Calculated properties

Compound  Space group  Method  Theoretical band gap [eV]  lab value
B2S2O9  #5  r²SCAN  7.8  -
GdNBr3  #22  HSE  5.0  -
copper chromium oxide (Cu2CrO5)  #88  r²SCAN  0.6  -
Sr2MgSi2O7  P21/c  HSE  6.3  Sr2MgSi2O7 (P-421m): optical gap = 7.0 eV (roughly, between 10 K and room temperature, from the excitation spectra of Eu²⁺)